Simulation summary

NiPt$_2$CoSi$_4$ (No. 6) by MACE-MPA-0 (machine-learned potential) => volume 14 Å³ per atom
TlCsF$_3$ (No. 225), under biaxial strain of -1.6% in the (110) plane by DFT-PBEsol => volume 21 Å³ per atom
Ge3Sn (P-4m2) by DFT (LDA) => volume 25 Å³ per atom
SnCu$_2$Ag (No. 6), -1.6% uniaxial deformation along [010] by PET-MAD-S 1.6 (machine-learned potential) => volume 16 Å³ per atom
SnMgO2 (P21/m), -0.5% biaxial strain in the (001) plane by DFT-PBEsol => volume 16 Å³ per atom
Zn$_3$MgS$_2$Se$_2$ (No. 156) by DFT-PBE => volume 23 Å³ per atom
Fe3CoNi2 (C2/m), +1% uniaxial strain along [001] by EAM (force field) => volume 11 Å³ per atom
HgCdSSe (No. 156) by Stillinger-Weber (force field) => volume 26 Å³ per atom
Ba2SrTi3O9 (Amm2), -2.4% biaxial strain in the (001) plane by MACE-MPA-0+D3(BJ) (machine-learned potential) => volume 12 Å³ per atom
GaCuO$_2$ (No. 160), +0.75% uniaxial deformation along [11$\bar{2}$0] by MACE-MPA-0 (machine-learned potential) => volume 13 Å³ per atom; vs experiment: unstrained GaCuO2 (R-3m): volume 11.32 Å³/atom (diffraction)
MoW$_3$O$_{12}$ (No. 75) by MACE-MPA-0 (machine-learned potential) => volume 14 Å³ per atom
face-centered cubic Ir, at a pressure of 3 GPa by MEAM (force field) => volume 14 Å³ per atom; vs experiment: Ir (Fm-3m) at ambient pressure: volume 14.15 Å³/atom (diffraction)
Ga$_2$PSb (No. 115) by DFT-r2SCAN => volume 24 Å³ per atom
TaCuS$_3$ (No. 62), under biaxial strain of +1.5% in the (001) plane by MACE-MPA-0 (machine-learned potential) => volume 21 Å³ per atom; vs experiment: unstrained TaCuS3 (Pnma): volume 19.80 Å³/atom (diffraction)
GaP (No. 194), at a pressure of 1.5 GPa by GFN1-xTB (tight binding) => volume 27 Å³ per atom; vs experiment: GaP (F-43m) at ambient pressure: volume 20.24 Å³/atom (diffraction)
L11 PtCo (No. 166) by EAM (force field) => volume 13 Å³ per atom; vs experiment: PtCo (P4/mmm): volume 13.34 Å³/atom (diffraction)